{"compound": "Ta4CoRh", "space_group": "F-43m", "method": "DFT (LDA)", "remark": "not the ground state; doubtful: it includes the strain energy of another functional's geometry", "formation energy per atom [eV per atom]": 0.52}
{"compound": "Ni6AgAu", "space_group": "P4/mmm", "system": "ferromagnetic order", "method": "WC", "remark": "doubtful: it includes the strain energy of another functional's geometry", "formation energy per atom [eV per atom]": 0.19}
{"compound": "silver aluminum oxide", "space_group": "I-42d", "method": "DFT (LDA)", "formation energy per atom [eV per atom]": -2.21}
{"compound": "Cu2SnS3", "space_group": "Cc", "method": "PET-OMAD-S (machine-learned potential)", "formation energy per atom [eV per atom]": -0.37, "observed": "formation enthalpy -0.4557 eV/atom (powder, measured enthalpy of 2CuS + SnS reaction)"}
{"compound": "Cu4ZnHgSn2Se4Te4", "space_group": "Amm2", "method": "DFT (PBEsol)", "formation energy per atom [eV per atom]": -0.22}
{"compound": "BaNi2Si", "space_group": "P6_3/mmc", "method": "DFT (LDA)", "remark": "doubtful: it includes the strain energy of another functional's geometry", "formation energy per atom [eV per atom]": -0.49}
{"compound": "BaAg2InSe4", "space_group": "I-42m", "method": "hybrid DFT (HSE06)", "formation energy per atom [eV per atom]": -0.85}
{"compound": "Nb5CrC3N3", "space_group": "P3m1", "method": "hybrid DFT (HSE06)", "remark": "doubtful: it includes the strain energy of another functional's geometry", "formation energy per atom [eV per atom]": -0.57}
{"compound": "Zr3GeO", "space_group": "Cmcm", "method": "SevenNet-l3i5 (machine-learned potential)", "formation energy per atom [eV per atom]": -1.46}
{"compound": "PdAg2Sn4", "space_group": "C2/m", "method": "PET-OMat-S (machine-learned potential)", "formation energy per atom [eV per atom]": -0.15}
{"compound": "BaPbCoGe2", "space_group": "I4mm", "method": "optB88-vdW", "formation energy per atom [eV per atom]": -0.30}
{"compound": "BaSr2GaO4F", "space_group": "I4/mcm", "method": "DFT (PBEsol)", "formation energy per atom [eV per atom]": -2.88}
{"compound": "SrZn2YTe4", "space_group": "P2/m", "method": "DFT (r2SCAN)", "formation energy per atom [eV per atom]": -0.95}
{"compound": "IrIn2BiO8", "space_group": "Cmmm", "method": "DFT (LDA)", "remark": "doubtful: it includes the strain energy of another functional's geometry", "formation energy per atom [eV per atom]": -1.40}
{"compound": "K2HfClBr5", "space_group": "I4mm", "method": "DFT (PBEsol)", "formation energy per atom [eV per atom]": -1.79}
{"compound": "Fe3Co2Mn", "space_group": "P-3m1", "method": "MACE-MPA-0 (machine-learned potential)", "formation energy per atom [eV per atom]": 0.03}
{"compound": "Pb4CdSnS6", "space_group": "P2/m", "method": "PET-OMat-S (machine-learned potential)", "formation energy per atom [eV per atom]": -0.51}
{"compound": "Co2Ag2CuRh", "space_group": "C2/m", "method": "DFT (PBEsol)", "formation energy per atom [eV per atom]": 0.30}
{"compound": "Ag8Bi2Sb", "space_group": "C2/m", "method": "DFT (r2SCAN)", "formation energy per atom [eV per atom]": 0.15}
{"compound": "MgCd5Se2Te4", "space_group": "P3m1", "method": "GAM", "formation energy per atom [eV per atom]": -0.44}
{"compound": "MgZnSiAl2", "space_group": "I4mm", "method": "PET-OMAD-S (machine-learned potential)", "formation energy per atom [eV per atom]": -0.01}
{"compound": "GaB3N2P2", "space_group": "Pm", "method": "RPA@r2SCAN", "remark": "doubtful: it includes the strain energy of another functional's geometry", "formation energy per atom [eV per atom]": -0.18}
{"compound": "CrOF2", "space_group": "P4/mmm", "method": "RPA@r2SCAN", "remark": "not the ground state", "formation energy per atom [eV per atom]": -2.23}
{"compound": "HfTiNi2Si2", "space_group": "Amm2", "method": "optB86b-vdW", "remark": "doubtful: it includes the strain energy of another functional's geometry", "formation energy per atom [eV per atom]": -0.35}
{"compound": "Pb2CdSnTe4", "space_group": "R3m", "method": "hybrid DFT (HSE06)", "formation energy per atom [eV per atom]": -0.40}
{"compound": "Cs2PbF2Br2Cl2", "space_group": "Fmmm", "method": "DFT (r2SCAN)", "formation energy per atom [eV per atom]": -1.86}
{"compound": "scandium disilicide", "space_group": "I4/mmm", "method": "PET-OMat-S (machine-learned potential)", "formation energy per atom [eV per atom]": -0.29}
{"compound": "Sc2Cu9Ga", "space_group": "P4/mmm", "method": "DFT (LDA)", "remark": "doubtful: it includes the strain energy of another functional's geometry", "formation energy per atom [eV per atom]": -0.03}
{"compound": "vanadium aluminum carbide MAX phase", "space_group": "P6_3/mmc", "method": "BLYP", "remark": "doubtful: it includes the strain energy of another functional's geometry", "formation energy per atom [eV per atom]": -0.54, "observed": "formation enthalpy -188 kJ/mol (give or take 0.037, at 298 K, from a reaction's equilibrium temperature)"}
{"compound": "C8H21NO4S", "space_group": "P-1", "method": "rVV10", "formation energy per atom [eV per atom]": -0.44}
{"compound": "BaSr2Sc4O9", "space_group": "R-3m", "method": "DFT (PBEsol)", "formation energy per atom [eV per atom]": -3.34}
{"compound": "Ca2Al2Te5", "space_group": "P-3m1", "method": "PET-MAD-S 1.6+D3(BJ) (machine-learned potential)", "formation energy per atom [eV per atom]": -1.12}